Computed values

AlB2-type tantalum diboride, (11-20)-plane biaxial strain: -1%; r2SCAN; lowest optical phonon at the zone centre (negative if imaginary): 410.6 cm⁻¹; electron-phonon coupling constant λ: 1.002; electrons' mean free path at 300 K: 6.267 nm
Ru5Rh [R32]; SevenNet-l3i5 (machine-learned potential); formation energy: 0.00 eV per atom
HfTiN2 [P-6m2], on the lattice of HfZrN2; PBEsol; calculated band gap: 0.00 eV
cubic Al1 Cu2 Ru1 [Fm-3m], lattice parameters set to ZrCu<sub>2</sub>Al values; PBEsol; density of states within about 0.2 eV of the Fermi level: 0.719 states/eV per atom; mean Fermi velocity: 3.343 10⁵ m/s; Drude plasma energy (mean over directions): 4.290 eV; resistivity times mean free path, ρλ (mean over directions): 10.85 10⁻¹⁶ Ω m²
cubic ZnTe (zinc telluride) [F-43m], (110)-plane biaxial strain: -0.5%; PBEsol; bulk modulus: 54 GPa [experiment: unstrained ZnTe (F-43m): bulk modulus = 51 GPa]
L12 ScGa<sub>3</sub>, -2.25% biaxial strain parallel to (111), zero out-of-plane strain; PBEsol; resistivity times mean free path, ρλ (along c): 9.029 10⁻¹⁶ Ω m²; energy relative to the unstrained cell: 11.02 meV/atom; mean in-plane stress, positive in tension: -4.862 GPa
hexagonal diamond silicon, (0001)-plane biaxial strain: +3%; PBEsol; volume: 21.0 Å³ per atom [experiment: unstrained Si (Fd-3m): volume = 20.02 Å³/atom (diffraction)]
trigonal Al1 B2 N2 P1 [P3m1]; PBE; formation energy: -0.59 eV per atom